{"formula": "InTe", "sg": "R-3m, No. 166", "case": "biaxially strained by -2.4% in the (0001) plane", "experiment": "unstrained InTe (tetragonal TlSe-type, I4/mcm): band gap = 0.4 eV (77 K, scanning tunnelling spectroscopy)", "xc": "PBE0", "calculated direct gap E_g,dir [eV]": 1.987}
{"formula": "Mg2Cd4ZnS7", "sg": "R3m, No. 160", "case": "using the Mg2Cd4ZnSe7 cell parameters", "xc": "HSE12s", "calculated direct gap E_g,dir [eV]": 2.226}
{"formula": "Sb4Se3Te3", "sg": "Cm", "xc": "HSE06+D3", "calculated direct gap E_g,dir [eV]": 0.345}
{"formula": "SrSnS3", "sg": "R-3c", "xc": "LDA (VWN)", "calculated direct gap E_g,dir [eV]": 0.438}